LiCuB2C2 (Imm2) / PET-OMAD-S (machine-learned potential) / E_f -0.08 eV per atom
silver copper germanide (AgCu₂Ge) (No. 6) / PET-OMAD-S (machine-learned potential) / mean atomic volume 13.9 Å³/atom
HfPtS₂Se₂ (No. 164) / r2SCAN+rVV10 / mean atomic volume 22.4 Å³/atom
tin carbide (Sn₅C₃) (No. 215) / r2SCAN / ν_VRH 0.297 / Vickers hardness (empirical model) 6.386 GPa / longitudinal sound velocity vl (polycrystalline) 4.775 km s⁻¹ / aggregate shear-wave velocity VS 2.565 km s⁻¹ / Debye temperature derived from elastic moduli 312.4 K
CrB (Pnma) / PBEsol / calculated bandgap energy 0.00 eV [experiment: CrB (orthorhombic, Bf type, Cmcm): band gap 0 eV (metallic, no gap)]
copper zinc oxide (CuZn₇O₈) (No. 38) / PBEsol / maximum spin magnetic moment on a single atom 0.548 Bohr magnetons
matlockite-type SrFCl (P4/nmm) / PBEsol / mean atomic volume 19.3 Å³/atom [experiment: volume 19.74 Å³/atom (diffraction)]
zinc-blende InN, -1.5% uniaxial strain along [110] / PET-OMat-S (machine-learned potential) / mean atomic volume 16.0 Å³/atom [experiment: unstrained InN (P63mc): volume 15.39 Å³/atom (diffraction)]
S₇SeSn₃Ti (No. 156), -0.8% uniaxial strain along [1-100] / PET-OMat-S+D3(BJ) (machine-learned potential) / mean atomic volume 22.0 Å³/atom
CsCl-type AlCo, +0.75% uniaxial strain along [001] / MEAM (force field) / lowest zone-centre optic mode frequency (negative when imaginary) 296.2 cm⁻¹
GeN₈Si₅ (No. 6), +1.5% biaxial strain in the (001) plane / PBE / first-shell N bond distance (max.) 1.857 Å / perpendicular strain ε⊥ along the (001) normal -1.077 %
AlGaNSb (No. 160) / LDA / mean atomic volume 18.2 Å³/atom